Calculated properties

According to PBEsol, WMoRh2 (P4/mmm) has a volume per atom of 14.4 Å3/atom.
At the PBEsol level, rhombohedral Ta2Nb2C3 (R3m) (4/4 SL) shows a volume per atom of 12.2 Å3/atom.
At the PET-OMAD-S (machine-learned potential) level, monoclinic K2AlInSb2 (Cm) (3/3 SL) shows a volume per atom of 33.8 Å3/atom.
At the PBEsol level, trigonal PdPt2NiSiGe (P3m1) (4/4 SL) shows a volume per atom of 14.4 Å3/atom.
At the r2SCAN level, hexagonal TaMoC2 (P-6m2) (3/3 SL) shows a volume per atom of 10.9 Å3/atom.
At the MS0 level, tetragonal LiPdAu (P-4m2) (2/2 SL) shows a volume per atom of 17.3 Å3/atom.
As measured, CaZrO3 (Pm-3m) has a volume of 12.99 Å³/atom (diffraction). According to BLYP, cubic CaZrO3 (Pm-3m) has a volume per atom of 14.5 Å3/atom.
At the TM level, hexagonal MgAuB4 (P6/mmm) (2/2 SL) shows a volume per atom of 9.8 Å3/atom.